At the rVV10 level, GeH₃F₂NOS (P1̄, #2) (under an applied pressure of 0.5 GPa) (remark: doubtful) shows an electron band mass of 1.03 m₀. At the DFT (r2SCAN) level, Li₄CoSn₂S₇ (C2, #5) shows an electron band mass of 1.36 m₀. At the r2SCAN+D3(BJ) level, SnO (Pmn2₁, #31) (remark: doubtful: the differences between the cells may be largely numerical noise or rounding) shows an electron band mass of 0.35 m₀. According to DFT-PBEsol, Sc₂Al₂GaN₅ (R3̄m, #166) has an electron band mass of 0.46 m₀. At the DFT (r2SCAN) level, HfTiMo₂O₁₀ (P1̄, #2) (uniaxial [001] strain of +0.8%) shows an electron band mass of 1.17 m₀. At the DFT-PBEsol level, Ba3GeTe4 (P4/mmm) shows an electron band mass of 0.18 m₀. According to DFT (r2SCAN), Bi2ScS4Cl (C2/m) (at 1.5 GPa) has an electron band mass of 0.28 m₀. At the vdW-DF3-opt1 level, C₄H₈N₂O₃ (P2₁, #4) (under an applied pressure of 1 GPa) shows an electron band mass of 2.73 m₀. At the DFT-PBEsol level, NaC₉H₇O₇ (P1̄, #2) (-1.5% axial strain along [001] at fixed cross-section) (remark: doubtful) shows an electron band mass of 7.94 m₀. According to TASK, ZnHgSSe (P3m1, #156) (ε_biax = -4.5% in the (101̄0) plane) has an electron band mass of 0.14 m₀. At the rVV10 level, ferrocene (C₁₀H₁₀Fe) (P2₁/c, #14) (under an applied pressure of 1 GPa) (remark: doubtful) shows an electron band mass of 4.54 m₀. According to DFT (r2SCAN), BaCaHf₂O₆ (P4/mmm, #123) has an electron band mass of 0.49 m₀. According to DFT (LDA), Na₂LiRhH₆ (P3̄m1, #164) has an electron band mass of 0.53 m₀. According to r2SCAN+D3(BJ), SnSiSSe3 (P21/m) (remark: doubtful) has an electron band mass of 0.36 m₀. According to hybrid DFT (HSE06), Au₂HgSiS₃Se (Cm, #8) (using the Ag₂HgSiS₃Se cell parameters) (remark: doubtful) has an electron band mass of 0.62 m₀. At the TASK level, CuHg2GaTe4 (I-4) shows an electron band mass of 0.03 m₀. According to DFT (r2SCAN), Ba3SrTa2O9 (P63/m) (+1.6% biaxial strain in the (0001) plane) has an electron band mass of 1.19 m₀. At the DFT (r2SCAN) level, SiZr₃SnO₁₀ (R3m, #160) shows an electron band mass of 1.30 m₀. According to DFT (r2SCAN), Pb₂ScTaO₆ (Pmm2, #25) has an electron band mass of 0.34 m₀. At the hybrid DFT (HSE06) level, BaSrScNbO6 (R3) (remark: doubtful: two programs disagree under PBEsol) shows an electron band mass of 0.66 m₀. In the lab, ZnTe (F-43m) at ambient pressure shows an electron mass of 0.13 m_e. According to DFT (r2SCAN), ZnTe (Pnma, #62) (under an applied pressure of 1 GPa) has an electron band mass of 0.24 m₀. At the DFT (r2SCAN) level, Cu₂ZnSiSSe₃ (Cc, #9) shows an electron band mass of 0.16 m₀. At the DFT (r2SCAN) level, KYbBr3 (Pm-3m) (+0.75% biaxial strain in the (111) plane) shows an electron band mass of 0.38 m₀. Experimentally, MoSe2 (P63/mmc) has an electron mass of 0.8 m_e (monolayer). According to revTPSS, MoSe₂ (P6̄m2, #187) has an electron band mass of 0.66 m₀.